- Sr3MgCoO6 (space group R-3c): r²SCAN+U maximum atomic magnetic moment μ_max 1.06 μ_B, volume magnetization μ_0M 0.00 T, E(lowest non-FM order) − E(FM) -1 meV per magnetic atom
- Au(AsF6)F2 (space group P-1): r²SCAN+rVV10 V/N 14 Å³ per atom
- lithium zinc silicate (space group Pmn2_1): HSE06 computed lowest direct bandgap 5.87 eV, ρ 3.51 g/cc, decomposition energy (negative if stable) -38 meV atom⁻¹
- Cs2KBiF6 (space group Fm-3m): r2SCAN ρ 4.73 g/cc, cohesive energy (E_coh) 3.83 eV/atom
- Be2PH (space group R-3m): r2SCAN computed E_g 1.9 eV
- Fe2RhP (space group I-4): r2SCAN ρ 8.22 g/cc, decomposition energy (negative if stable) 90 meV atom⁻¹, cohesive energy (E_coh) 4.90 eV/atom, electronic density of states at the Fermi level N(E_F) 0.58 per eV per atom
- Na5NiS4 (space group I-42m): r²SCAN+rVV10 V/N 23 Å³ per atom
- SrYb2(PO4)2 (space group R-3m): r²SCAN+rVV10 V/N 12 Å³ per atom
- ThSiS (space group P4/nmm): PBE ρ 7.36 g/cc, decomposition energy (negative if stable) 10 meV atom⁻¹, cohesive energy (E_coh) 5.97 eV/atom, electronic density of states at the Fermi level N(E_F) 0.22 per eV per atom [observed: ThSiS (tetragonal, P4/nmm): density = 7.37 g/cm³ (powder, experimental density)]
- CaMnF5 (space group C2/c): r2SCAN V/N 14 Å³ per atom [observed: CaMnF5 (P2/c): volume = 14.28 Å³/atom (293 K, diffraction)]
- K3Ac2Te4I (space group P2_1/m): r²SCAN+rVV10 V/N 49 Å³ per atom
- Li2CaSnS4 (space group I-42m): r2SCAN ΔH_f -1.4 eV/atom
- Ba2CuO2I2 (space group I4/mmm): r2SCAN computed lowest direct bandgap 0.48 eV
- B2SO6 (space group I-42d): PBE0 computed lowest direct bandgap 9.41 eV, ρ 2.77 g/cc
- BaLaV2O6 (space group P4/mmm): r2SCAN maximum atomic magnetic moment μ_max 1.10 μ_B, volume magnetization μ_0M 0.00 T, magnitude of the spin polarisation P at the Fermi energy 0.0 %
- NaRhSn (space group P4/nmm): r2SCAN magnetic moment 0.0 μ_B/atom
- gallium oxychloride (space group Pca2_1), orbitals: Cl Ga O: r²SCAN+D4 relative O-p weight at the conduction band edge of the isolated layer 1 %
- LiRaF3 (space group Pm-3m): r²SCAN0 computed lowest direct bandgap 10.37 eV, ρ 7.23 g/cc, decomposition energy (negative if stable) -22 meV atom⁻¹
- Ni2Al (space group I4/mmm): r2SCAN ρ 7.10 g/cc, cohesive energy (E_coh) 4.73 eV/atom, electronic density of states at the Fermi level N(E_F) 0.572 per eV per atom
- Heusler Ir2MnAl (space group Fm-3m): r2SCAN magnetisation μ_0M computed with the r²SCAN functional 0.00 T
- thallium hexafluorogermanate (space group P-3m1): HSE06 V/N 17 Å³ per atom
- Mn2O2(SO4) (space group P-42m): PBE maximum atomic magnetic moment μ_max 3.04 μ_B, volume magnetization μ_0M 0.00 T, E(lowest non-FM order) − E(FM) -167 meV per magnetic atom
- Li2Fe2MoO5 (space group P1): r²SCAN+U maximum atomic magnetic moment μ_max 3.93 μ_B, volume magnetization μ_0M 0.00 T, E(lowest non-FM order) − E(FM) -54 meV per magnetic atom
- BeHF (space group I-4m2): r2SCAN ρ 1.47 g/cc, decomposition energy (negative if stable) 62 meV atom⁻¹, cohesive energy (E_coh) 4.07 eV/atom
- CaRhPdP2 (space group I-4m2): r2SCAN G-modulus 48 GPa, modulus of elasticity in tension 128 GPa
- ordered Zr0.5Ti0.5H2 (space group P4/mmm): HSE06 computed E_g 0.0 eV
- NaSi2BO6 (space group C2), gap: HSE06, wavelength: 589, thickness: 500: r²SCAN with independent particles and HSE06's gap, at 589 nm real part of the refractive index at 589 nm (provided the direct gap exceeds the photon energy) 1.53, Δn at 589 nm (for hν < direct E_g) 0.008
- B4P2O11 (space group Cm): r2SCAN magnetic moment 0.0 μ_B/atom
- Na3RhF6 (space group P21/c): HSE06 computed E_g 4.7 eV
- BaPb2TeO6 (space group R-3): r2SCAN electronic contribution to the dielectric constant from r2SCAN 4.48
- U2TeSe2 (space group Pnma): r²SCAN+rVV10 V/N 28 Å³ per atom
- IrVO4 (space group Pmmm): r2SCAN magnetic moment 0.0 μ_B/atom